First-principles data

As5 Ga6 P1 (space group R3) / SCAN+rVV10 (remark: doubtful: it includes the strain energy of another functional's geometry) / formation energy per atom -0.36 eV/atom
dilithium metasilicate (space group Cmc2₁) / MACE-MPA-0 (machine-learned potential) / V/N 10.2 Å3/atom [lab value: volume = 9.83 Å³/atom (298 K, diffraction)]
alpha-elemental boron (space group R-3m), ε_[11-20] = +0.8%, uniaxial / HSE06 / calculated min. direct gap 2.496 eV / hole effective mass (harmonic mean over directions) 0.274 m₀ / E(ε) − E(0) 0.606 meV per atom / stress along the uniaxial loading direction (positive for tension) 3.512 GPa [lab value: B (amorphous): smallest direct gap = 2.08 eV (298 K, onset of direct absorption, tentative assignment, 0.37 um film, optical absorption); unstrained B (β-rhombohedral, R-3m): hole mass = 1.8 m_e]
Hf2ZrTiO8 (space group P-42m), -0.5% biaxial strain in the (001) plane / r2SCAN / conduction-band effective mass 2.07 m₀
Ag1 Te2 Y1 (space group I-42d) / TM / V/N 36.0 Å3/atom
SbN9 (space group R-3), at 2 GPa / MS1 / calculated E_g 2.87 eV
Cr1 Nb1 O6 Sr2 (space group C2/m), ferromagnetically ordered / RPA@r²SCAN (remark: doubtful: it includes the strain energy of another functional's geometry) / formation energy per atom -3.02 eV/atom
AgBi2 (space group P-3m1), on the lattice of HgBi2 / PBEsol (remark: doubtful) / mean Fermi velocity ⟨v_F⟩ 7.303 10⁵ m/s
V2AlC MAX phase (space group P63/mmc) / r2SCAN / lattice constant a 2.886 angstrom / cell parameter along the c axis 13.12 angstrom / density 4.945 g/cm³ / average nearest-neighbour interatomic distance 2.190 angstrom / d_min(V–any atom) 2.013 angstrom [lab value: a = 2.913, c = 13.14 Å (H phase (Cr2AlC type)), density = 4.8 g/cm³ (211 MAX phase)]
Cu1 Mn1 Sc4 Se8 (space group R3m) / PBEsol / near-Fermi-level density of states (DOS, window half-width ≈ 0.4 eV) 0.178 states/eV per atom / spin polarisation in the vicinity of the Fermi level 72.86 % / maximum spin magnetic moment on a single atom 3.706 μB
Ag1 Au1 K2 S2 (space group C2/m) / DSH / calculated E_g 3.84 eV
B2 Ti3 Zr1 (space group P-1), +0.75% equibiaxial strain in (100) / r²SCAN+D3(BJ)-ATM / near-Fermi-level density of states (DOS, window half-width ≈ 0.4 eV) 0.694 states/eV per atom / E(ε) − E(0) 1.671 meV per atom / mean biaxial stress (tension positive) 2.499 GPa